- MnFePtNi intermetallic (Pmmm, orthorhombic), at 4.5 GPa: PET-OMat-S (machine-learned potential) volume 11.7 Å³/atom
- ordered In0.25Al0.75Sb0.25As0.75 (P3m1, trigonal): DFT (LDA) volume 25.0 Å³/atom
- zinc vanadium selenide ZnV2Se4 (C2/m, monoclinic), (001) biaxial strain, ε = +0.5%: DFT (PBEsol) volume 17.9 Å³/atom
- Sc3Ru2Fe intermetallic (P4/mmm, tetragonal), at 12 GPa: MACE-MPA-0 (machine-learned potential) volume 15.2 Å³/atom
- uranium palladium antimonide UPdSb2 (P4/nmm, tetragonal), (001) biaxial strain, ε = +1%: DFT (PBEsol) volume 22.0 Å³/atom
- C6H7NO3 (P2_1/m, monoclinic): PET-OMAD-S+D3(BJ) (machine-learned potential) volume 9.0 Å³/atom; vs expt.: volume 9.54 Å³/atom (200 K, diffraction)
- ordered AuCd0.5Zn0.5 (I4/mmm, tetragonal): DFT (PBEsol) volume 16.9 Å³/atom
- Ir2BC3 (Fmm2): HSE12s volume 8.8 Å³/atom
- Rh3Co intermetallic (Pm-3m, cubic), +1.5% [110] uniaxial strain: DFT (LDA) (remark: doubtful) volume 12.6 Å³/atom
- Nb (Im-3m), -3% uniaxial strain along [001]: PBEsol+SOC volume 17.6 Å³/atom; vs expt.: unstrained Nb (Im-3m): volume 17.98 Å³/atom (diffraction)
- Sr2MnReO6 (Fm-3m): DFT (PBEsol) (remark: doubtful) volume 11.8 Å³/atom
- strontium iron niobate (C2/m, monoclinic): r²SCAN+rVV10 (remark: not the ground state) volume 12.4 Å³/atom
- Cs2PdHgBr6 (I4/mmm), -2% uniaxial strain along [100]: DFT (r2SCAN) volume 34.6 Å³/atom
- InAuGeSe2S2 (C2, monoclinic): DFT (r2SCAN) volume 24.7 Å³/atom
- C11H20N2O3 (P1): SevenNet-0+D3(BJ) (machine-learned potential) volume 8.1 Å³/atom; vs expt.: volume 8.64 Å³/atom (298 K, diffraction)
- SnAu2SbBi2 (Cm, monoclinic): hybrid DFT (HSE06) (remark: doubtful: it relaxed to a cell whose proportions differ from the given one's by over 8%) volume 27.8 Å³/atom
- Al2AgCuS2Te2 (P1, triclinic), P1 chemical order, 67% hetero-pairs: DFT (PBEsol) volume 23.4 Å³/atom
- Ca3SiO (Pnma): DFT (PBEsol) volume 20.3 Å³/atom; vs expt.: volume 20.98 Å³/atom (diffraction)
- Hf2OsIn intermetallic (P4/mmm, tetragonal): PET-OMat-S (machine-learned potential) volume 19.9 Å³/atom
- C12H12Sb2S2 (P-1, triclinic), at 3 GPa: r²SCAN+rVV10 volume 10.7 Å³/atom
- yttrium tungsten oxide Y6WO12 (R-3, rhombohedral), +2% [0001] uniaxial strain: hybrid DFT (HSE06) volume 13.6 Å³/atom; vs expt.: unstrained Y6WO12 (R-3): volume 13.45 Å³/atom (diffraction)
- Ti3Ag3Ir2 (R-3m): SevenNet-l3i5 (machine-learned potential) volume 16.2 Å³/atom
- bismuth nickel gallium oxide BiNi2GaO6 (R3, rhombohedral), (11-20) biaxial strain, ε = -2.4%: DFT (PBEsol) volume 10.2 Å³/atom
- zinc blende Si0.5Ge0.5, +2% [001] uniaxial strain: hybrid DFT (HSE06) volume 21.6 Å³/atom
- SrScAg2Ga2 intermetallic (P-3m1, trigonal): rev-vdW-DF2 volume 21.9 Å³/atom
- Cs4F3Br (Pmmm): DFT (PBEsol) volume 32.0 Å³/atom
- ordered Cd0.25Hg0.75S0.25Te0.75 (Amm2, orthorhombic), (001) biaxial strain, ε = -1%: DFT (PBEsol) volume 31.9 Å³/atom
- stannite CdCu2SiTe4, (100) biaxial strain, ε = -1.5%: DFT (LDA) volume 26.8 Å³/atom
- sodium nickel chloride Na2NiCl5 (I4mm, tetragonal): DFT (r2SCAN) volume 25.8 Å³/atom
- C9Fe3O9Te2 (P-1, triclinic), at 1.5 GPa: r²SCAN+rVV10+SOC volume 14.8 Å³/atom; vs expt.: C9Fe3O9Te2 (P-1) at ambient pressure: volume 17.23 Å³/atom (diffraction)
- Ta2Co7 intermetallic (C2/m, monoclinic): DFT (PBEsol) (remark: doubtful: it relaxed to a cell whose proportions differ from the given one's by over 8%) volume 11.7 Å³/atom
- Au3Ag (I4/mmm): SevenNet-0 (machine-learned potential) volume 18.1 Å³/atom